Calculations on Mg3Al2Ge3O12 [Ia-3d] with a hybrid's calculation of manganese's light (HSE06 ΔSCF on r2SCAN+U's structure, scaled to measurement) yield a Mn²⁺ photoluminescence (PL) energy of 2.228 eV.
With r²SCAN, we obtain for the (10-12) SrHgGe surface [P6_3mc, hexagonal] a surface formation energy of 0.72 J/m².
Calculations on the (110) RhPb2 surface [I4/mcm, tetragonal] with r²SCAN yield an adsorption energy of the undissociated H2O molecule with the r²SCAN meta-GGA of -0.26 eV.
With r²SCAN, we obtain for a neutral N vacancy in MgTaN2 [R-3m] a net magnetic moment of the vacancy supercell relative to the pristine supercell of 0.00 Bohr magnetons.
With LDA, we obtain for the (2-1-16) CaHf(BO3)2 surface [R-3, rhombohedral] a surface formation energy of 1.00 J/m².
With r²SCAN, we obtain for the (100) Ta2NbPt3 surface [Pmma, orthorhombic] (remark: on the NbPt side of (100), with the saddle 0.81 eV below the gas) a kinetic barrier to dissociative adsorption of H2O gas with the r2SCAN meta-GGA of 0.00 eV.
Calculations on the (110) surface of chalcopyrite BeSnAs2 [I-42d] with r²SCAN yield an E_vac − E_VBM of 5.15 eV.
With r²SCAN, we obtain for SrCr10O15 [Cmce, orthorhombic] a magnetic moment per atom of 0.00 μB per atom.
Calculations on BiInSe3 [R3m, rhombohedral] with vdW-DF3-opt2 yield a D_calc of 6.89 g cm⁻³ and a decomposition energy ΔE_d (compound minus competing phases) of -2 meV per atom.
Calculations on Pd7Au [Fm-3m] with r²SCAN yield a D_calc of 12.79 g cm⁻³, a decomposition energy ΔE_d (compound minus competing phases) of 5 meV per atom, a cohesive energy (E_coh) of 4.04 eV per atom and an electronic density of states at the Fermi level N(E_F) of 1.23 per eV per atom.
With r²SCAN, we obtain for BaNd2Mn2O7 [I4/mmm, tetragonal] a V/N of 13.0 Å³/atom.
With r²SCAN, we obtain for Nd4Ti3SnO14 [R-3m] a K_0 of 193 GPa.